Calculated properties

| Formula | Space group | Case | experiment | Functional | Remark | Result |
|---|---|---|---|---|---|---|
| (0 0 1) monoclinic BiS$_{2}$ surface | C2/m | d$_{slab}$ = 22.0 Å | - | DFT-LDA | - | calculated smallest direct gap 1.137 eV |
| chalcopyrite CuInSe$_{2}$ | I$\bar{4}$2d | Cu$_{Se}$ (q = 0) center, 32-atom supercell, elemental reference states | - | r²SCAN | doubtful: it includes the strain energy of another functional's geometry | formation energy 3.0 eV |
| InSb$_{3}$SeS$_{2}$Te$_{3}$ | - | ultrathin sheet | - | GGA-PBE | - | mean distance to the nearest neighbour 2.778 Å; height between the outermost atoms 7.258 Å; lattice constant a 4.157 Å; lattice constant b 7.163 Å; mean distance from Se to its 3 nearest neighbours 2.962 Å; mean distance from S to its 3 nearest neighbours 2.681 Å |
| monoclinic WMoS$_{2}$Se$_{2}$ | Pm | - | - | r2SCAN+D3(BJ) | doubtful | electron effective mass 0.61 m_e |
| monoclinic BiSb$_{3}$SeTe$_{5}$ | Cm | Vac$_{Te}$ (q = 0) center (site 2 of 5), 30-atom supercell, elemental reference states | - | r2SCAN+rVV10 | doubtful: it includes the strain energy of another functional's geometry | formation energy 1.6 eV |
| Sc2VN3 | P-3m1 | (10-10) surface, 5.2 Å film | - | DFT-LDA | - | work function 3.2 eV |
| monoclinic CaFe$_{2}$Si$_{4}$O$_{12}$ | C2 | F$_{O}$ center (site 5 of 6), on 1 of 24 sublattice sites | - | r2SCAN+rVV10 | not the ground state; doubtful: it includes the strain energy of another functional's geometry | substitution energy -0.2 eV |
| tetragonal Sr$_{2}$HfTiO$_{6}$ | P4/mmm | - | - | GGA-PBE | - | volume 13 Å³/atom |
| Tl | - | (0001) thin film, approximately 14 Å thick, with Al on the outermost Tl sites | - | GGA-PBE | - | density of states within about 0.2 eV of the Fermi level 0.480 states/eV per atom |
| triclinic NaAgP$_{4}$Bi$_{2}$Se$_{12}$ | P1 | - | - | GGA-PBE | - | mean distance from Ag to its 6 nearest neighbours 3.022 Å |
| cadmoselite (CdSe) | - | (11$\bar{2}$0)-oriented surface, d$_{slab}$ = 10.8 Å | - | PBE+D4 | - | surface energy 0.4 J/m2 |
| (1 0 0) tetragonal MoWSi$_{4}$ surface | P4/nmm | d$_{slab}$ = 9.7 Å | - | GGA-PBE | - | density of states within about 0.2 eV of the Fermi level 0.504 states/eV per atom |
| tetragonal Ta$_{4}$BC | P4/mcc | - | - | r²SCAN | - | lattice constant a 5.660 Å; lattice constant c 4.959 Å |
| (0 0 1) orthorhombic PtCo$_{2}$Si$_{6}$ surface | Immm | d$_{slab}$ = 17.1 Å | - | GGA-PBEsol | - | mean distance to the nearest neighbour 2.306 Å; distance between the film's outermost nuclei 15.30 Å; shortest distance between two atoms 2.245 Å |
| tetragonal RhNiAl$_{2}$ | P4/mmm | - | - | PET-OMat-S (machine-learned potential) | - | volume 13 Å³/atom |
| tetragonal Pb$_{2}$ZrTiO$_{6}$ | P4mm | Al$_{Pb}$ center, on 1 of 6 sublattice sites | - | GGA-PBEsol | - | lattice constant a 5.665 Å; lattice constant c 4.205 Å; mean distance from the doped site to its 4 nearest neighbours 1.819 Å; change in volume per atom -0.280 % |
| (11$\bar{2}$0) trigonal HgZnS$_{2}$ surface | P3m1 | d$_{slab}$ = 5.9 Å | - | PET-MAD-S 1.6 (machine-learned potential) | - | surface energy 0.3 J/m2 |
| 4Hc-TaSe$_{2}$ | - | P$_{Se}$ center (site 2 of 4), on 1 of 24 sublattice sites | - | PBE+D3(BJ) | - | density of states within about 0.4 eV of the Fermi level 0.647 states/eV per atom |
| HfTi2N3 | I4/mmm | - | - | GGA-PBEsol | - | lattice constant a 3.060 Å; lattice constant c 12.97 Å; density 8.648 g/cm³; mean distance to the nearest neighbour 2.087 Å; shortest distance between two atoms 2.049 Å |
| LaCoSi | P4/nmm | (100) surface, 10.0 Å film | LaCoSi (P4/nmm): work function 2.7 eV | GGA-PBEsol | - | work function 3.0 eV |
| SrGa4 | I4/mmm | Cd substituting for Ga (4-fold site), 2.78% Cd | - | GGA-PBEsol | - | lattice constant a 4.419 Å; lattice constant c 10.61 Å; mean distance from the doped site to its 4 nearest neighbours 2.697 Å; change in volume per atom 0.775 % |
| (1 1 0) tetragonal CsKF$_{2}$ surface | P4/mmm | d$_{slab}$ = 8.6 Å | - | r²SCAN | - | ionization potential 5.5 eV |
| B1 LaSb | - | Ca$_{La}$ center, on 1 of 16 sublattice sites | - | MACE-MPA-0 (machine-learned potential) | - | substitution energy 1.1 eV |
| trigonal MgAlInTiN$_{4}$ | P3m1 | - | - | GGA-PBEsol | - | longitudinal speed of sound in a polycrystal 7.325 km/s; transverse speed of sound in a polycrystal 3.644 km/s; elastic Debye temperature 531.6 K |
| C15 ScNi$_{2}$ | - | Vac$_{Ni}$ (q = 0) center, Ni-rich environment, 24 atoms per supercell | - | r²SCAN | - | formation energy 2.3 eV |
| 2H-MoSe2 | P63/mmc | neutral Mo vacancy, under +3.6% of biaxial strain in the (0001) plane, 24-atom cell | - | rev-vdW-DF2 | - | mean outward shift of the defect site's first shell of neighbours -0.001 Å; largest shift of a host atom 0.028 Å |
| trigonal ZrSiC$_{2}$ | P3m1 | - | - | r²SCAN | doubtful: it includes the strain energy of another functional's geometry | formation energy -0.1 eV/atom |
| AuCuSnBi | P3m1 | (11-20) surface, 4.4 Å film | - | r²SCAN | - | density of states within about 0.2 eV of the Fermi level 0.336 states/eV per atom |
| monoclinic K$_{5}$SnAs$_{3}$ | P2$_{1}$/c | Sn$_{i}$ (q = 0) center, 36-atom supercell | - | HSE | - | calculated widest gap near the Fermi level 0.794 eV; calculated gap between filled and empty levels 0.794 eV |
| (0 0 1) B20 MnSi surface | - | d$_{slab}$ = 8.9 Å | - | GGA-PBEsol | - | density of states within about 0.2 eV of the Fermi level 0.570 states/eV per atom; spin polarisation near the Fermi level -38.83 %; largest spin moment on one atom 2.708 μB |
| monoclinic HfSi$_{3}$O$_{8}$ | C2/m | Vac$_{O}$ (q = 0) center (site 3 of 3), 24-atom supercell | - | GGA-PBE | - | calculated widest gap near the Fermi level 2.879 eV; calculated gap between filled and empty levels 2.879 eV |
| rhombohedral ReSTe | R3m | - | - | rev-vdW-DF2 | - | density of states within about 0.2 eV of the Fermi level 0.809 states/eV per atom; mean Fermi velocity 2.921 10⁵ m/s |